With Boltzmann equation in r2SCAN+rVV10, we obtain for SrCd2ZnSe4 (I-4) a coherence fraction κC/(κP + κC) at 300 K from r2SCAN BTE calculations of 19.31 %, a κ_lat anisotropy (most conductive over least conductive direction) at T = 300 K in r2SCAN with a dispersion correction of 1.48, a lattice thermal conductivity along the least conductive direction at 300 K (dispersion-corrected r2SCAN) of 0.63 W/m-K, a r2SCAN+vdW average phonon linewidth-to-frequency ratio at 300 K of 4.7 % and a r2SCAN BTE lattice thermal conductivity at 300 K, averaged over x, y and z of 0.83 W/m-K.
With Boltzmann equation in r2SCAN+rVV10, we obtain for Ca2TeS (R3m) a coherence fraction κC/(κP + κC) at 300 K from r2SCAN BTE calculations of 2.42 %, a r2SCAN Boltzmann-transport lattice thermal conductivity anisotropy (highest/lowest direction) at 300 K of 2.96, a lowest principal lattice thermal conductivity at 300 K from the phonon Boltzmann equation with r2SCAN force constants of 1.25 W/m-K, an average frequency-normalised phonon linewidth at 300 K (Boltzmann transport, r2SCAN) of 2.21 %, a r2SCAN BTE lattice thermal conductivity at 300 K, averaged over x, y and z of 2.88 W/m-K and a direction-averaged lattice thermal conductivity κL for 20 nm grains at 300 K from dispersion-corrected r2SCAN of 1.82 W/m-K.
With Boltzmann equation in r2SCAN, we obtain for BiTaO4 (P-1) a coherence fraction κC/(κP + κC) at 300 K from r2SCAN BTE calculations of 31.28 %, a r2SCAN Boltzmann-transport lattice thermal conductivity anisotropy (highest/lowest direction) at 300 K of 1.34, a r2SCAN phonon thermal conductivity κph in the direction of poorest heat conduction at 300 K of 1.79 W/m-K, an average frequency-normalised phonon linewidth at 300 K (Boltzmann transport, r2SCAN) of 4.00 % and a r2SCAN BTE lattice thermal conductivity at 300 K, averaged over x, y and z of 2.07 W/m-K.
Calculations on Sr5Ag2O8 (I4/mmm) with Boltzmann equation in r2SCAN yield a coherence fraction κC/(κP + κC) at 300 K from r2SCAN BTE calculations of 9.39 %, a r2SCAN Boltzmann-transport lattice thermal conductivity anisotropy (highest/lowest direction) at 300 K of 1.18, a lowest principal lattice thermal conductivity at 300 K from the phonon Boltzmann equation with r2SCAN force constants of 4.24 W/m-K, an average frequency-normalised phonon linewidth at 300 K (Boltzmann transport, r2SCAN) of 2.75 % and a lattice thermal conductivity (κxx + κyy + κzz)/3 at 300 K in r2SCAN of 4.49 W/m-K.
Calculations on MgAl2S4 (Pnma) with Boltzmann equation in r2SCAN+rVV10 yield a coherence fraction κC/(κP + κC) at 300 K from r2SCAN BTE calculations of 6.83 %, a κ_lat anisotropy (most conductive over least conductive direction) at T = 300 K in r2SCAN with a dispersion correction of 2, a lattice thermal conductivity along the least conductive direction at 300 K (dispersion-corrected r2SCAN) of 3.97 W/m-K, a r2SCAN+vdW average phonon linewidth-to-frequency ratio at 300 K of 1.3 % and a r2SCAN BTE lattice thermal conductivity at 300 K, averaged over x, y and z of 5.95 W/m-K.
With Boltzmann equation in r2SCAN, we obtain for ilmenite CdSnO3 (R-3) a coherence fraction κC/(κP + κC) at 300 K from r2SCAN BTE calculations of 2.85 %, a r2SCAN Boltzmann-transport lattice thermal conductivity anisotropy (highest/lowest direction) at 300 K of 1.46, a lowest principal lattice thermal conductivity at 300 K from the phonon Boltzmann equation with r2SCAN force constants of 6.38 W/m-K, an average frequency-normalised phonon linewidth at 300 K (Boltzmann transport, r2SCAN) of 1.71 % and a lattice thermal conductivity (κxx + κyy + κzz)/3 at 300 K in r2SCAN of 8.3 W/m-K.
Calculations on CsGaS2-mC16 (C2/c) with Boltzmann equation in r2SCAN yield a coherence fraction κC/(κP + κC) at 300 K from r2SCAN BTE calculations of 6.00 %, a r2SCAN Boltzmann-transport lattice thermal conductivity anisotropy (highest/lowest direction) at 300 K of 7.68, a lowest principal lattice thermal conductivity at 300 K from the phonon Boltzmann equation with r2SCAN force constants of 0.46 W/m-K, an average frequency-normalised phonon linewidth at 300 K (Boltzmann transport, r2SCAN) of 4.70 % and a lattice thermal conductivity (κxx + κyy + κzz)/3 at 300 K in r2SCAN of 1.5 W/m-K.
With Boltzmann equation in r2SCAN+rVV10, we obtain for InSbS3 (Pnma) a coherence fraction κC/(κP + κC) at 300 K from r2SCAN BTE calculations of 16.00 %, an average frequency-normalised phonon linewidth at 300 K (Boltzmann transport, r2SCAN) of 4.30 % and a r2SCAN BTE lattice thermal conductivity at 300 K, averaged over x, y and z of 1.44 W/m-K.
Calculations on CdAlSbTe (R3m) with Boltzmann equation in r2SCAN+rVV10 yield a coherence fraction κC/(κP + κC) at 300 K from r2SCAN BTE calculations of 0.47 %, a r2SCAN Boltzmann-transport lattice thermal conductivity anisotropy (highest/lowest direction) at 300 K of 1.40, a lowest principal lattice thermal conductivity at 300 K from the phonon Boltzmann equation with r2SCAN force constants of 6.47 W/m-K, an average frequency-normalised phonon linewidth at 300 K (Boltzmann transport, r2SCAN) of 1.01 % and a r2SCAN BTE lattice thermal conductivity at 300 K, averaged over x, y and z of 8.18 W/m-K.
With Boltzmann equation in r2SCAN, we obtain for CaSi2O5 (P-1) a coherence fraction κC/(κP + κC) at 300 K from r2SCAN BTE calculations of 10.90 %, a r2SCAN Boltzmann-transport lattice thermal conductivity anisotropy (highest/lowest direction) at 300 K of 2.10, a r2SCAN phonon thermal conductivity κph in the direction of poorest heat conduction at 300 K of 4.20 W/m-K, an average frequency-normalised phonon linewidth at 300 K (Boltzmann transport, r2SCAN) of 1.31 % and a r2SCAN BTE lattice thermal conductivity at 300 K, averaged over x, y and z of 6.72 W/m-K.
With Boltzmann equation in r2SCAN, we obtain for AlSbO3 (P21/c) a coherence fraction κC/(κP + κC) at 300 K from r2SCAN BTE calculations of 13.08 %, a r2SCAN Boltzmann-transport lattice thermal conductivity anisotropy (highest/lowest direction) at 300 K of 1.50, a lowest principal lattice thermal conductivity at 300 K from the phonon Boltzmann equation with r2SCAN force constants of 3.44 W/m-K, an average frequency-normalised phonon linewidth at 300 K (Boltzmann transport, r2SCAN) of 2.41 % and a lattice thermal conductivity (κxx + κyy + κzz)/3 at 300 K in r2SCAN of 4.52 W/m-K.
With Boltzmann equation in r2SCAN, we obtain for double perovskite La2MgTiO6 a coherence fraction κC/(κP + κC) at 300 K from r2SCAN BTE calculations of 12.00 %, a r2SCAN Boltzmann-transport lattice thermal conductivity anisotropy (highest/lowest direction) at 300 K of 1.24, a lowest principal lattice thermal conductivity at 300 K from the phonon Boltzmann equation with r2SCAN force constants of 3.89 W/m-K, an average frequency-normalised phonon linewidth at 300 K (Boltzmann transport, r2SCAN) of 3.00 %, a r2SCAN BTE lattice thermal conductivity at 300 K, averaged over x, y and z of 4.33 W/m-K and an average lattice thermal conductivity at 300 K for a grain size of 20 nm (r2SCAN) of 1.87 W/m-K.
Calculations on sellaite (MgF2) with Boltzmann equation in r2SCAN yield a coherence fraction κC/(κP + κC) at 300 K from r2SCAN BTE calculations of 2.00 %, a r2SCAN Boltzmann-transport lattice thermal conductivity anisotropy (highest/lowest direction) at 300 K of 1.60, a lowest principal lattice thermal conductivity at 300 K from the phonon Boltzmann equation with r2SCAN force constants of 18.68 W/m-K, an average frequency-normalised phonon linewidth at 300 K (Boltzmann transport, r2SCAN) of 1.20 % and a lattice thermal conductivity (κxx + κyy + κzz)/3 at 300 K in r2SCAN of 22.4 W/m-K. Experimentally, MgF2 (P42/mnm) has a thermal conductivity of 14.6 W/(m K) (329 K).
Calculations on Ag2CdGeTe2S2 (C2) with Boltzmann equation in r2SCAN yield a coherence fraction κC/(κP + κC) at 300 K from r2SCAN BTE calculations of 22.73 %, a κL,max/κL,min (r2SCAN, 300 K) of 1.13, a r2SCAN phonon thermal conductivity κph in the direction of poorest heat conduction at 300 K of 0.47 W/m-K, a r2SCAN average phonon linewidth-to-frequency ratio at 300 K of 7.7 % and a r2SCAN BTE lattice thermal conductivity at 300 K, averaged over x, y and z of 0.50 W/m-K.
Calculations on Sm3GaO6 (Cmc21) with Boltzmann equation in r2SCAN yield a coherence fraction κC/(κP + κC) at 300 K from r2SCAN BTE calculations of 6.80 %, a r2SCAN Boltzmann-transport lattice thermal conductivity anisotropy (highest/lowest direction) at 300 K of 1.48, a lowest principal lattice thermal conductivity at 300 K from the phonon Boltzmann equation with r2SCAN force constants of 4.21 W/m-K, an average frequency-normalised phonon linewidth at 300 K (Boltzmann transport, r2SCAN) of 1.98 % and a lattice thermal conductivity (κxx + κyy + κzz)/3 at 300 K in r2SCAN of 5.1 W/m-K.
Calculations on chalcopyrite ZnSnP2 (I-42d) with Boltzmann equation in r2SCAN+rVV10 yield a coherence fraction κC/(κP + κC) at 300 K from r2SCAN BTE calculations of 0.43 %, a r2SCAN Boltzmann-transport lattice thermal conductivity anisotropy (highest/lowest direction) at 300 K of 1.03, a lowest principal lattice thermal conductivity at 300 K from the phonon Boltzmann equation with r2SCAN force constants of 39.94 W/m-K, an average frequency-normalised phonon linewidth at 300 K (Boltzmann transport, r2SCAN) of 0.34 % and an average lattice thermal conductivity at 300 K (r2SCAN+rVV10) of 40.3 W/m-K. When it is measured, the thermal conductivity is 4.2 W/(m K) (polycrystal, 300 K, flash thermal diffusivity).
Calculations on ilmenite-type NaNbO3 (R-3) with Boltzmann equation in r2SCAN yield a coherence fraction κC/(κP + κC) at 300 K from r2SCAN BTE calculations of 7.00 %, a r2SCAN Boltzmann-transport lattice thermal conductivity anisotropy (highest/lowest direction) at 300 K of 2.11, a lowest principal lattice thermal conductivity at 300 K from the phonon Boltzmann equation with r2SCAN force constants of 2.90 W/m-K, an average frequency-normalised phonon linewidth at 300 K (Boltzmann transport, r2SCAN) of 2.60 %, a r2SCAN BTE lattice thermal conductivity at 300 K, averaged over x, y and z of 5.05 W/m-K and an average lattice thermal conductivity at 300 K for a grain size of 20 nm (r2SCAN) of 2.61 W/m-K.
Calculations on MgCd2S3 (Cmc21) with Boltzmann equation in r2SCAN yield a coherence fraction κC/(κP + κC) at 300 K from r2SCAN BTE calculations of 1.26 %, a r2SCAN Boltzmann-transport lattice thermal conductivity anisotropy (highest/lowest direction) at 300 K of 1.23, a lowest principal lattice thermal conductivity at 300 K from the phonon Boltzmann equation with r2SCAN force constants of 6.02 W/m-K, an average frequency-normalised phonon linewidth at 300 K (Boltzmann transport, r2SCAN) of 1.40 %, a r2SCAN BTE lattice thermal conductivity at 300 K, averaged over x, y and z of 6.70 W/m-K and an average lattice thermal conductivity at 300 K for a grain size of 20 nm (r2SCAN) of 1.44 W/m-K.
With Boltzmann equation in r2SCAN+rVV10, we obtain for chalcopyrite CdSiSb2 a coherence fraction κC/(κP + κC) at 300 K from r2SCAN BTE calculations of 1.69 %, a r2SCAN Boltzmann-transport lattice thermal conductivity anisotropy (highest/lowest direction) at 300 K of 1.10, a lowest principal lattice thermal conductivity at 300 K from the phonon Boltzmann equation with r2SCAN force constants of 5.50 W/m-K, an average frequency-normalised phonon linewidth at 300 K (Boltzmann transport, r2SCAN) of 1.00 % and a r2SCAN BTE lattice thermal conductivity at 300 K, averaged over x, y and z of 5.87 W/m-K.
With Boltzmann equation in r2SCAN, we obtain for BaZr2O5 (C2/m) a coherence fraction κC/(κP + κC) at 300 K from r2SCAN BTE calculations of 36.14 %, a r2SCAN Boltzmann-transport lattice thermal conductivity anisotropy (highest/lowest direction) at 300 K of 1.89, a lowest principal lattice thermal conductivity at 300 K from the phonon Boltzmann equation with r2SCAN force constants of 1.25 W/m-K, an average frequency-normalised phonon linewidth at 300 K (Boltzmann transport, r2SCAN) of 5.51 % and a lattice thermal conductivity (κxx + κyy + κzz)/3 at 300 K in r2SCAN of 1.77 W/m-K.
Calculations on CaMgS2 (R-3m) with Boltzmann equation in r2SCAN yield a coherence fraction κC/(κP + κC) at 300 K from r2SCAN BTE calculations of 2.75 %, a r2SCAN Boltzmann-transport lattice thermal conductivity anisotropy (highest/lowest direction) at 300 K of 1.17, a lowest principal lattice thermal conductivity at 300 K from the phonon Boltzmann equation with r2SCAN force constants of 8.93 W/m-K, a r2SCAN average phonon linewidth-to-frequency ratio at 300 K of 1.3 % and a r2SCAN BTE lattice thermal conductivity at 300 K, averaged over x, y and z of 9.44 W/m-K.
Calculations on clinopyroxene MgGeO3 (C2/c) with Boltzmann equation in r2SCAN+rVV10 yield a coherence fraction κC/(κP + κC) at 300 K from r2SCAN BTE calculations of 3.58 %, a r2SCAN Boltzmann-transport lattice thermal conductivity anisotropy (highest/lowest direction) at 300 K of 1.79, a lowest principal lattice thermal conductivity at 300 K from the phonon Boltzmann equation with r2SCAN force constants of 10.92 W/m-K, an average frequency-normalised phonon linewidth at 300 K (Boltzmann transport, r2SCAN) of 1.06 % and a r2SCAN BTE lattice thermal conductivity at 300 K, averaged over x, y and z of 14.00 W/m-K.
Calculations on 3R-CuGaO2 with Boltzmann equation in r2SCAN yield a coherence fraction κC/(κP + κC) at 300 K from r2SCAN BTE calculations of 0.48 %, a r2SCAN phonon thermal conductivity κph in the direction of poorest heat conduction at 300 K of 23.1 W/m-K and an average frequency-normalised phonon linewidth at 300 K (Boltzmann transport, r2SCAN) of 1.71 %.
With Boltzmann equation in r2SCAN, we obtain for orthorhombic MgSiN2 (Pna21) a coherence fraction κC/(κP + κC) at 300 K from r2SCAN BTE calculations of 1.00 %, a r2SCAN Boltzmann-transport lattice thermal conductivity anisotropy (highest/lowest direction) at 300 K of 1.13, a r2SCAN phonon thermal conductivity κph in the direction of poorest heat conduction at 300 K of 53.6 W/m-K, an average frequency-normalised phonon linewidth at 300 K (Boltzmann transport, r2SCAN) of 0.40 % and a r2SCAN BTE lattice thermal conductivity at 300 K, averaged over x, y and z of 58.30 W/m-K. In experiments on it, the thermal conductivity is 23 W/(m K) (ceramic, 300 K).
Calculations on Mg2TaN3 (Cmc21) with Boltzmann equation in r2SCAN yield a coherence fraction κC/(κP + κC) at 300 K from r2SCAN BTE calculations of 0.44 %, a r2SCAN Boltzmann-transport lattice thermal conductivity anisotropy (highest/lowest direction) at 300 K of 1.20, a lowest principal lattice thermal conductivity at 300 K from the phonon Boltzmann equation with r2SCAN force constants of 31.35 W/m-K, an average frequency-normalised phonon linewidth at 300 K (Boltzmann transport, r2SCAN) of 0.59 % and a lattice thermal conductivity (κxx + κyy + κzz)/3 at 300 K in r2SCAN of 33.7 W/m-K.
Calculations on SnP2S6 (R3) with Boltzmann equation in r2SCAN+rVV10 yield a coherence fraction κC/(κP + κC) at 300 K from r2SCAN BTE calculations of 1.18 %, a r2SCAN Boltzmann-transport lattice thermal conductivity anisotropy (highest/lowest direction) at 300 K of 5.02, a lowest principal lattice thermal conductivity at 300 K from the phonon Boltzmann equation with r2SCAN force constants of 1.51 W/m-K, an average frequency-normalised phonon linewidth at 300 K (Boltzmann transport, r2SCAN) of 1.17 % and a r2SCAN BTE lattice thermal conductivity at 300 K, averaged over x, y and z of 5.55 W/m-K.
Calculations on Cs2SnSe3 (C2/m) with Boltzmann equation in r2SCAN yield a coherence fraction κC/(κP + κC) at 300 K from r2SCAN BTE calculations of 34.05 %, a r2SCAN Boltzmann-transport lattice thermal conductivity anisotropy (highest/lowest direction) at 300 K of 1.67, a lowest principal lattice thermal conductivity at 300 K from the phonon Boltzmann equation with r2SCAN force constants of 0.21 W/m-K, an average frequency-normalised phonon linewidth at 300 K (Boltzmann transport, r2SCAN) of 7.82 % and a r2SCAN BTE lattice thermal conductivity at 300 K, averaged over x, y and z of 0.29 W/m-K.
With Boltzmann equation in r2SCAN, we obtain for Cu2BeGeSe4 (I-42m) a coherence fraction κC/(κP + κC) at 300 K from r2SCAN BTE calculations of 1.22 % and an average frequency-normalised phonon linewidth at 300 K (Boltzmann transport, r2SCAN) of 1.51 %.
Calculations on Ca4OF6 (P42/nmc) with Boltzmann equation in r2SCAN yield a coherence fraction κC/(κP + κC) at 300 K from r2SCAN BTE calculations of 12.60 %, a r2SCAN Boltzmann-transport lattice thermal conductivity anisotropy (highest/lowest direction) at 300 K of 1.03, a lowest principal lattice thermal conductivity at 300 K from the phonon Boltzmann equation with r2SCAN force constants of 5.69 W/m-K, an average frequency-normalised phonon linewidth at 300 K (Boltzmann transport, r2SCAN) of 2.19 % and a lattice thermal conductivity (κxx + κyy + κzz)/3 at 300 K in r2SCAN of 5.79 W/m-K.
With Boltzmann equation in r2SCAN, we obtain for ilmenite-type ZnTiO3 a coherence fraction κC/(κP + κC) at 300 K from r2SCAN BTE calculations of 9.24 %, a κL,max/κL,min (r2SCAN, 300 K) of 1.23, a r2SCAN phonon thermal conductivity κph in the direction of poorest heat conduction at 300 K of 5.23 W/m-K, a r2SCAN average phonon linewidth-to-frequency ratio at 300 K of 3.2 % and a r2SCAN BTE lattice thermal conductivity at 300 K, averaged over x, y and z of 6.04 W/m-K.
Calculations on Y3InO6 (Cmc21) with Boltzmann equation in r2SCAN yield a coherence fraction κC/(κP + κC) at 300 K from r2SCAN BTE calculations of 12.78 %, a r2SCAN Boltzmann-transport lattice thermal conductivity anisotropy (highest/lowest direction) at 300 K of 1.46, a r2SCAN phonon thermal conductivity κph in the direction of poorest heat conduction at 300 K of 3.12 W/m-K, an average frequency-normalised phonon linewidth at 300 K (Boltzmann transport, r2SCAN) of 2.15 % and a r2SCAN BTE lattice thermal conductivity at 300 K, averaged over x, y and z of 3.63 W/m-K.
Calculations on rhombohedral BiAlO3 (R3c) with Boltzmann equation in r2SCAN+rVV10 yield a coherence fraction κC/(κP + κC) at 300 K from r2SCAN BTE calculations of 11.97 %, a r2SCAN Boltzmann-transport lattice thermal conductivity anisotropy (highest/lowest direction) at 300 K of 1.09, a lowest principal lattice thermal conductivity at 300 K from the phonon Boltzmann equation with r2SCAN force constants of 4.99 W/m-K, an average frequency-normalised phonon linewidth at 300 K (Boltzmann transport, r2SCAN) of 3.55 % and an average lattice thermal conductivity at 300 K (r2SCAN+rVV10) of 5.1 W/m-K.